Simulation summary

[PBE+D3(BJ)] MgCdZn2S3Te in Pmm2, 1 + 1 superlattice (remark: doubtful: it includes the strain energy of another functional's geometry): formation energy from the elements = -0.8 eV atom⁻¹
[DFT-LDA] InYCl2, free-standing 2D crystal, 180°-twisted bilayer, Cl-on-Cl stacking: density of states within about 0.2 eV of the Fermi energy = 0.977 states/eV per atom, interlayer binding energy of the bilayer = 0.113 J m⁻²
[GW (G₀W₀@PBE)] BiYO2Cl2 in P4mm, No. 99, m/n superlattice, m = 1, n = 1: calculated band gap Eg = 4.1 eV
[PBE0] Al2SbBi in P-4m2, No. 115 (remark: doubtful: the k-mesh, or the interpolation on it, may be too coarse): calculated band gap Eg = 1.9 eV
[DFT (PBEsol)] ordered YTa0.5Nb0.5O4 in P-4m2, No. 115, m/n superlattice, m = 2, n = 2 (remark: doubtful: it includes the strain energy of another functional's geometry): formation energy from the elements = -3.2 eV atom⁻¹
[HSE06 hybrid DFT] WSeTe, free-standing 2D crystal, bilayer, one layer rotated by 180°, Te directly above Se: calculated minimum vertical band gap = 1.384 eV
[r2SCAN meta-GGA] RuNiGeSi in P1, No. 1, m/n superlattice, m = 2, n = 2 (remark: doubtful: it includes the strain energy of another functional's geometry): formation energy from the elements = -0.4 eV atom⁻¹
[DFT-LDA] WSSe, free-standing 2D crystal, bilayer, one layer rotated by 180°, Se directly above W: calculated band gap Eg = 1.0 eV
[DFT-LDA] molybdenum(IV) telluride, free-standing 2D crystal, 180°-twisted bilayer, Te-on-Te stacking: interlayer binding energy of the bilayer = 0.111 J m⁻²
[DFT-LDA] CoPtSi2 in P4mm (remark: doubtful): density of states within about 0.4 eV of the Fermi energy = 0.479 states/eV per atom
[DFT (PBEsol)] WFe in P4/mmm, No. 123, m/n superlattice, m = 3, n = 3: net magnetic moment μ = 0.9 Bohr magnetons per atom
[RPBE] In3Mg3SiGe in P1, No. 1, m/n superlattice, m = 2, n = 2: density of states within about 0.4 eV of the Fermi energy = 0.376 states/eV per atom
[PBE+D3(BJ)] WSTe, sheet, two layers, parallel, S over Te (remark: doubtful): EA = 3.0 eV
[r2SCAN meta-GGA] FeCoPtNi in Pmmm: net magnetic moment μ = 1.5 Bohr magnetons per atom [measured: FeCoPtNi (alloy, Fm-3m): saturation moment per atom 1.452 μB (50 K, isothermal magnetization)]
[DFT-LDA] anatase (titanium(IV) oxide): calculated band gap Eg = 2.0 eV [measured: band gap 3.3 eV (anatase)]
[r2SCAN+D3(BJ)] Pb2CSi in P-4m2, No. 115: density of states within about 0.4 eV of the Fermi energy = 0.212 states/eV per atom
[DFT-LDA] PbSe, sheet: formation energy from the elements = -0.2 eV atom⁻¹
[PET-OMat-S+D3(BJ) (machine-learned potential)] MgSn2I6 in P-31m: Voigt–Reuss–Hill shear modulus = 10.03 GPa, Young's modulus (Voigt–Reuss–Hill average) = 26.75 GPa, stiffness matrix element C11 = 37.35 GPa, stiffness matrix element C12 = 19.02 GPa, stiffness matrix element C13 = 22.58 GPa, stiffness matrix element C33 = 37.96 GPa
[LDA (VWN)] indium(II) sulfide, free-standing 2D crystal, bilayer, one layer rotated by 180°, S directly above In: calculated band gap Eg = 1.2 eV
[DFT (PBEsol)] MoTaTi in Imma, No. 74: formation energy from the elements = -0.1 eV atom⁻¹
[DFT (PBEsol)] ordered In0.25Ga0.75As0.5Sb0.25P0.25 in Pm, No. 6, m/n superlattice, m = 2, n = 2: calculated band gap Eg = 0.0 eV
[DFT-LDA] CdF2, sheet, two layers, parallel, F over a deeper F: calculated band gap Eg = 3.2 eV
[DFT-LDA] tungsten(IV) telluride, free-standing 2D crystal, double layer, 180° relative rotation, Te facing a hollow of the other layer: EA = 3.2 eV
[DFT (PBEsol)] SnZnCu2Se2S2 in C2, No. 5, m/n superlattice, m = 1, n = 1: density = 5.265 g/cc, mean NN distance = 2.334 Å, unit cell dimension a = 7.779 Å, unit-cell parameter b = 11.06 Å, cell parameter along the c axis = 5.509 Å, β angle of the conventional unit cell = 134.8 deg
[revPBE] tungstia in Pm-3m, No. 221: formation energy from the elements = -2.1 eV atom⁻¹ [measured: formation enthalpy -843 kJ/mol (ReO3 type)]
[PET-MAD-S 1.6 (machine-learned potential)] HfWN2 in P-6m2: bulk elastic modulus = 285 GPa
[rev-vdW-DF2] AlMgIr2Y2 in Pmma, No. 51, m/n superlattice, m = 2, n = 2: density of states within about 0.4 eV of the Fermi energy = 0.647 states/eV per atom
[DFT (PBE)] MoNi3 in Pmmn: formation energy from the elements = -0.1 eV atom⁻¹
[DFT-LDA] ordered CdSnS0.5SeTe0.5 in Pmm2, No. 25, m/n superlattice, m = 4, n = 4: density of states within about 0.4 eV of the Fermi energy = 0.152 states/eV per atom
[DFT-LDA] BiSnSbS4, free-standing 2D crystal, bilayer, 0° twist, S atop S (remark: doubtful): EA = 5.4 eV
[MACE-MPA-0 (machine-learned potential)] HfZrCN in P3m1, 1 + 1 superlattice: bulk elastic modulus = 241 GPa
[PW91] ordered Sn0.5Si0.25Ge0.25 in P2/m, No. 10, m/n superlattice, m = 1, n = 1: density of states within about 0.4 eV of the Fermi energy = 0.185 states/eV per atom